Calculated properties

Al₆P₂As₃Sb in Cm, on the lattice of Ga6P2As3Sb by hybrid DFT (HSE06) => computed Eg 1.51 eV
Al₂ScN₃ in Immm by hybrid DFT (HSE06) => computed Eg 2.62 eV
CrMo₂Ta₃N₆ in P3m1 by LDA (VWN) => computed Eg 0.00 eV
tetragonal germanium dioxide, +4.5% shear strain between [110] and [001] by HSEsol => computed Eg 3.03 eV [observed: unstrained GeO2 (rutile, P42/mnm): band gap 4.68 eV (10 K, optical absorption)]
PtNbSe₄ in P2/m, at 8 GPa by r²SCAN+rVV10 => computed Eg 0.00 eV
LiSbTe2 in P-3m1, -1% uniaxial strain along [0001] by DFT (PBEsol) => computed Eg 0.51 eV
Ti₂SnBaO₆ in Pmm2 by LDA+U => computed Eg 1.60 eV
ordered Ge₁.₅Si₁.₅N₄ in Pm by HSE06@PBE => computed Eg 4.66 eV